{"formula": "HfMoSn", "sg": "I4/mmm", "case": "keeping the HfNbSn lattice", "xc": "r²SCAN", "remark": "without LO-TO splitting", "maximum zone-center phonon frequency (no LO-TO splitting) [cm⁻¹]": 213}
{"formula": "Cr3N", "sg": "P6322", "xc": "PET-OMat-S (machine-learned potential)", "remark": "without LO-TO splitting", "maximum zone-center phonon frequency (no LO-TO splitting) [cm⁻¹]": 645}
{"formula": "In4Al2As3Sb3", "sg": "P3m1", "xc": "PET-MAD-S 1.6 (machine-learned potential)", "remark": "without LO-TO splitting", "maximum zone-center phonon frequency (no LO-TO splitting) [cm⁻¹]": 359}
{"formula": "NiPZr2", "sg": "Amm2", "xc": "PET-OMat-S (machine-learned potential)", "compression modulus [GPa]": 150}
{"formula": "C6NbTi5", "sg": "P-3m1", "xc": "GGA-PBEsol", "calculated E_gap [eV]": 0.0}
{"formula": "CoCu2IrS4", "sg": "Pm", "xc": "r²SCAN", "remark": "doubtful", "direction-averaged hole mass mh (harmonic mean) [m_e]": 1.312}
{"formula": "ClCsI4K4", "sg": "Immm", "xc": "GGA-PBEsol", "direction-averaged hole mass mh (harmonic mean) [m_e]": 1.055, "Hill-averaged shear modulus GH [GPa]": 6.10, "VRH-averaged elastic modulus E [GPa]": 15.63, "frequency of the highest optical mode at Γ in the computed cell [cm⁻¹]": 124.1, "energy relative to the composition-weighted average of Cs5ClI4 and K5ClI4 in their Immm forms [meV atom⁻¹]": 7.446, "Poisson's ratio νH in the Hill approximation": 0.282}
{"formula": "AlN2Sc", "sg": "Cmmm", "xc": "r²SCAN", "lowest zone-center optical phonon frequency (negative if imaginary) [cm⁻¹]": 81.26}
{"formula": "K2Li2SnTe4", "sg": "Fmm2", "case": "+3.6% biaxial strain in the (001) plane", "xc": "r²SCAN", "largest Sn–ligand distance in the first coordination shell [Å]": 2.790, "out-of-plane strain ε⊥ for the (001) orientation [%]": -1.067}
{"formula": "BaCu2GeS4", "sg": "P3121", "case": "+0.8% biaxial strain in the (0001) plane", "xc": "TASK", "calculated min. direct gap [eV]": 1.920, "experimental value": "unstrained BaCu2GeS4 (P3121): band gap 2.49 eV (UV-vis diffuse reflectance)"}
{"formula": "Rb6OTe2", "sg": "P-3m1", "xc": "SevenNet-l3i5 (machine-learned potential)", "elastic tensor component C44 [GPa]": 5.84, "frequency of the highest optical mode at Γ in the computed cell [cm⁻¹]": 228.3, "Poisson's ratio νH in the Hill approximation": 0.311, "longitudinal sound speed in the polycrystalline material [km/s]": 2.603, "S-wave velocity of the polycrystalline material [km/s]": 1.362, "elastic Debye temperature θD [K]": 134.4}
{"formula": "LiRbS2Zn", "sg": "C2/c", "xc": "HSE", "calculated min. direct gap [eV]": 3.848}
{"formula": "BiBr3Cl3Li2Rb", "sg": "P1", "case": "under biaxial strain of -1% in the (100) plane", "xc": "HISS", "calculated min. direct gap [eV]": 4.864}
{"formula": "HgMg2Se8Zn5", "sg": "P3m1", "xc": "GGA-PBEsol", "compression modulus [GPa]": 57}
{"formula": "BiCaN", "sg": "Pmmn", "xc": "SCAN+rVV10", "ΔEf [eV per atom]": -0.6}
{"formula": "Hg3MgSe4", "sg": "R3m", "xc": "r²SCAN+D3(BJ)-ATM", "mean atomic volume [Å³ per atom]": 28}